Simulation summary

compound  space group  system  theory  result  measured
Ca2Cu4SeS3  #8  -  HSE06 hybrid DFT  mass per unit volume 4.679 g/cc; mean NN distance 2.485 Å; cell parameter a 14.87 Å; lattice constant b 3.977 Å; cell length c 6.896 Å; lattice parameter β (conventional cell) 117.5 deg  -
NiAlSb  #216  -  DFT (PBEsol)  incompressibility 114 GPa  -
Ti4Al3  #191  -  DFT (PBEsol)  electrical resistivity at 300 K 24.6 μΩ-cm  -
CsK4ClI4  #71  -  DFT (PBEsol)  average electronic part of the relative permittivity 2.875; static refractive index n(0) averaged over directions 1.696  -
In4SiO8  #12  -  MACE-MPA-0 (machine-learned potential)  incompressibility 97 GPa  -
SrCaF4  Cmmm  -  DFT (PBEsol)  formation energy from the elements -3.86 eV atom⁻¹  -
HfRu2Ti  #123  -  r2SCAN meta-GGA  electronic DOS in a window of about ±0.2 eV centered on the Fermi energy 0.217 states/eV per atom; unscreened plasma energy averaged over polarisation directions 4.430 eV; ω_p (basal plane) 4.403 eV; unscreened plasma frequency along c 4.486 eV; orientation-averaged ρλ product 18.88 10⁻¹⁶ Ω m²; (ρλ)_ab 19.10 10⁻¹⁶ Ω m²  -
Zr2HgN  #63  -  r2SCAN meta-GGA  mean atomic volume 16.8 Å3/atom  -
HfTi2GeO8  Cmmm  -  r2SCAN meta-GGA  formation energy from the elements -3.08 eV atom⁻¹  -
HZO  #59  -  r2SCAN meta-GGA  lowest zone-center optical phonon frequency (negative if imaginary) 29.97 1/cm; orientation-averaged phonon thermal conductivity at 300 K 3.292 W/m·K; Tr(κ_L)/3 at 300 K with zero isotopic mass variance 3.296 W/m·K  -
ZnPbPAs  #160  -  DFT-LDA  mean atomic volume 23.7 Å3/atom  -
NaInH4  #63  -  DFT (PBEsol)  average electronic part of the relative permittivity 3.358; static refractive index n(0) averaged over directions 1.833  -
V2Nb2CN  P3m1  -  r2SCAN meta-GGA  formation energy from the elements -0.74 eV atom⁻¹  -
HgCdC4N4S4  #82  under uniaxial strain of -1.5% in the [100] direction  HSE06 hybrid DFT  computed minimum direct band gap 3.737 eV  unstrained HgCdC4N4S4 (I-4): band gap = 3.27 eV
CsAgPo  #129  -  HSE06 hybrid DFT  computed bandgap 1.00 eV  -
Ta2V2GeSi  #99  -  LAK  mean atomic volume 15.3 Å3/atom  -